{"formula": "Sr2SnO4 (distrontium stannate)", "sg": "#138", "case": "Si dopant on a Sn site (Si_Sn), 1 in 4", "xc": "HISS", "calculated largest eigenvalue gap in the neighborhood of the Fermi level [eV]": 5.652, "calculated E_gap (HOMO-LUMO) [eV]": 5.652, "observed": "undoped Sr2SnO4 (Cmce): optical gap = 4.6 eV (roughly, at an unstated temperature, by optical absorption)"}
{"formula": "BeAgVO4", "sg": "I-4", "case": "neutral Be-on-Ag antisite, 35-atom cell, from the pure elements", "xc": "HSE", "remark": "doubtful: it includes the strain energy of another functional's geometry", "ΔEf [eV]": -0.35}
{"formula": "As2 Ga4 P1 Sb1", "sg": "#38", "xc": "AM05", "remark": "doubtful: the k-points may have missed a band edge, or a crossing of bands", "calculated E_gap (HOMO-LUMO) [eV]": 0.144}
{"formula": "ScNi5Al4", "sg": "P4/mmm", "xc": "GGA-PBEsol", "lowest optical phonon frequency at Γ (imaginary shown as negative) [1/cm]": 84.96}
{"formula": "CuF3 (copper trifluoride)", "sg": "#204", "case": "Cd dopant on a Cu site (Cd_Cu), 1 in 8", "xc": "PBEsol+DMFT", "maximum dynamically screened moment of a d shell in the paramagnetic state [Bohr magnetons]": 1.749, "highest instantaneous on-site magnetic moment of the d electrons [Bohr magnetons]": 1.815}
{"formula": "Si2 Ti2 V1", "sg": "#127", "xc": "GGA-PBEsol", "power reflection coefficient at 589 nm [%]": 52.27, "refractive index at 589 nm": 3.488, "refractive index at 193 nm": 1.925, "k (193 nm)": 2.331}
{"formula": "ilmenite cadmium metastannate", "xc": "HSE", "calculated largest eigenvalue gap in the neighborhood of the Fermi level [eV]": 2.838, "calculated E_gap (HOMO-LUMO) [eV]": 2.838, "observed": "band gap = 3.07 eV (ilmenite)"}
{"formula": "Al2 In1 N2 P1", "sg": "#8", "case": "neutral N monovacancy (V_N) (site 3 of 4), 36-atom cell", "xc": "r²SCAN", "calculated largest eigenvalue gap in the neighborhood of the Fermi level [eV]": 0.749, "calculated E_gap (HOMO-LUMO) [eV]": 0.000}
{"formula": "(100)-oriented Ba2 F6 Pb1 surface", "sg": "#71", "case": "8.6 Å film", "xc": "DFT-LDA", "remark": "doubtful: it includes the strain energy of another functional's geometry", "surface formation energy [J/m2]": 0.62}
{"formula": "Mg5In4Al", "sg": "P4/mmm", "case": "(110) surface, 9.0 Å film", "xc": "HSE", "calculated VBM–CBM gap [eV]": 0.00}
{"formula": "Au1 Ni4", "sg": "#12", "xc": "BLYP", "DOS within ~0.4 eV of EF [states/eV per atom]": 1.492, "spin polarisation near the Fermi level [%]": -58.42, "highest spin moment of any atom [Bohr magnetons]": 0.596}
{"formula": "chalcopyrite copper indium selenide", "case": "Ni dopant on a Cu site (Ni_Cu), 1 in 8", "xc": "HSE", "calculated largest eigenvalue gap in the neighborhood of the Fermi level [eV]": 0.536, "calculated E_gap (HOMO-LUMO) [eV]": 0.536, "net spin magnetisation per cell [Bohr magnetons]": 1, "highest spin moment of any atom [Bohr magnetons]": 0.929, "observed": "undoped CuInSe2 (chalcopyrite, I-42d): band gap = 1.0 eV (direct)"}